Benchmark for DyPd2Pb (Fm-3m)

Lattice constant a: calculated: PBEsol 6.782 Å | expt.: 6.76 Å (powder X-ray diffraction)